Simulation summary

When pyrite-type CdS2 [Pa-3] is calculated with DFT-PBE, the computed minimum vertical band gap is 1.280 eV.
When ordered Ge0.5Si0.5O2 (010) [Cmmm] (12.4 Å thin film) is calculated with PBE0@PBE, the computed minimum vertical band gap is 4.822 eV.
In experiments on bulk Si3N4 (cubic spinel, Fd-3m), the band gap is 4.8 eV (powder, soft X-ray absorption and emission spectroscopy). When beta-Si3N4 (0001) (7.3 Å thin film) is calculated with AM05, the computed minimum vertical band gap is 1.832 eV.
We ran HSE06@PBE on the (010) surface of Mg2ZnSi3N6 [Cm] (9.2 Å film) and found that its computed minimum vertical band gap is 2.688 eV.
In the lab, bulk InSb (F-43m) shows a band gap of 0.16 eV. When wurtzite InSb (11-20) [P63mc] (4.6 Å thin film) is calculated with DFT (LDA), the computed minimum vertical band gap is 1.302 eV.
As measured, Na3Sb (hexagonal, P63/mmc) has a band gap of 1.1 eV (n-type photocathode). We ran DFT (LDA) on Na3As-type Na3Sb (0001) (9.5 Å thin film) and found that its computed minimum vertical band gap is 0.529 eV.
When a nanosheet of WTeS [C2/m] (2 ML) is calculated with RPBE, the computed minimum vertical band gap is 1.159 eV.
We ran HSE03 on vacancy-ordered double perovskite Cs2SnI6 and found that its computed minimum vertical band gap is 0.537 eV.